Simulation summary

With DFT (PBEsol), we obtain for CdZnSi2P4 (space group I-4) a formation energy from the elements of -0.26 eV/atom.
Calculations on TiTa2Sb (space group P4_2/mmc, #131) with HSE06 hybrid DFT yield an atomic volume of 18.0 Å^3/atom.
With N12, we obtain for Cs2AgAuTe2 (space group P-6m2) a stiffness matrix element C44 of 10.11 GPa, a Poisson's ratio (Voigt–Reuss–Hill average) of 0.265, a polycrystalline longitudinal sound velocity of 2.658 km s⁻¹, an aggregate shear-wave velocity VS of 1.502 km s⁻¹ and an elastic-constant Debye temperature TD of 149.2 K.
Calculations on Al4PAs3 (space group Amm2) (at 2 GPa) with SCAN0 yield a calculated smallest direct gap of 2.923 eV.
With PET-OMAD-S (machine-learned potential), we obtain for Ir2B (space group Pnnm, #58) a formation energy from the elements of -0.02 eV/atom.
With DFT (PBEsol), we obtain for PtIr2Cu3 (space group P-6m2) (+2.25% biaxial strain in the (0001) plane) a lowest q = 0 optical phonon frequency ν_opt (minus sign if imaginary) of 44.78 1/cm.
With DFT-LDA, we obtain for rock-salt CrC a N(E) within ~0.2 eV of EF of 1.031 states/eV per atom, a ⟨vF⟩ of 3.230 10⁵ m/s and a maximum spin magnetic moment on a single atom of 0.000 μB.
With PBEsol+DMFT, we obtain for TiS (space group Cmcm, #63) a calculated Eg of 0.00 eV.
With HSE06 hybrid DFT, we obtain for anatase-type SnO2 (space group I4_1/amd, #141) an atomic volume of 13.5 Å^3/atom. In the lab, SnO2 (P42/mnm) shows a volume of 11.97 Å³/atom (diffraction).
With r2SCAN+D4, we obtain for LiSbO2 (space group C2/c, #15) an atomic volume of 15.2 Å^3/atom.
Calculations on CuScAl4O8 (space group R3m, #160) with r2SCAN meta-GGA yield a lowest q = 0 optical phonon frequency ν_opt (minus sign if imaginary) of 88.24 1/cm.
Calculations on InGeSb2 (space group R-3m, #166) with r2SCAN meta-GGA (remark: without LO-TO splitting) yield a highest optical phonon frequency at Γ of 135 1/cm.